* Cu3W4 (Fmm2): PET-OMat-S (machine-learned potential) ΔHf 0.26 eV/atom
* Cd2PI (R3m): PET-OMat-S+D3(BJ) (machine-learned potential) (remark: without LO-TO splitting) highest-frequency Γ mode without LO–TO splitting 305 cm-1
* Fe2LaAsN (Cmcm), biaxially strained by -1% in the (100) plane: PBEsol unit cell dimension a 3.862 angstrom, cell parameter along the b axis 10.59 angstrom, lattice constant c 6.758 angstrom, crystal density 8.159 g/cm³, mean nearest-neighbor separation 2.051 angstrom, shortest As nearest-neighbour distance 2.384 angstrom; vs lab value: Fe2LaAsN (Cmcm): a = 3.799, b = 11.115, c = 7.187 Å (300 K, powder X-ray diffraction, on the paper's own axes)
* GaIn3Se4 (I-42m): r2SCAN mean atomic volume 27.2 A^3/atom
* Zn2AgAu (Fm-3m): PBEsol ΔHf -0.17 eV/atom
* Ni5CoFe2 (Pmmm): EAM (force field) (remark: without LO-TO splitting) highest-frequency Γ mode without LO–TO splitting 311 cm-1
* layered LiCoO2 (R-3m), +1% biaxial strain in the (0001) plane: PBEsol+U theoretical smallest direct gap 2.500 eV
* berlinite aluminum phosphate (P3221), +2.25% [0001]/[11-20] shear strain: CHGNet 0.3.0 (machine-learned potential) strain-induced change in total energy 0.672 meV per atom, tangential stress 0.701 GPa
* NbTeSe, sheet: PBE (remark: without LO-TO splitting) highest-frequency Γ mode without LO–TO splitting 269 cm-1
* TaLi7O6 (R3), ε_[1-100] = +1.5%, uniaxial: PBEsol mean atomic volume 9.2 A^3/atom
* Ni4PtFe (P3m1), biaxially strained by -1% in the (0001) plane: PET-OMat-S (machine-learned potential) strain-induced change in total energy 3.031 meV per atom, average in-plane stress (σxx + σyy)/2 (tensile > 0) -4.138 GPa
* YAgOS (Pmm2), fixed KYOS cell: WC (remark: doubtful: the gap is so narrow that the bands may be crossed or inverted) theoretical smallest direct gap 0.092 eV
* Cr3PO7 (R3m): PET-OMat-S (machine-learned potential) mean atomic volume 12.0 A^3/atom
* CuLiSi2 (Cmcm): MACE-MPA-0 (machine-learned potential) shear modulus (VRH average) 25.17 GPa, Young's modulus E in the Hill approximation 67.25 GPa
* TiSnPb2O6 (Fm-3m), at 1.5 GPa: HSE06 theoretical smallest direct gap 4.251 eV
* PbSc2La2Si (I4mm): PBEsol density of states N(E) averaged over approximately EF ± 0.2 eV 1.400 states/eV per atom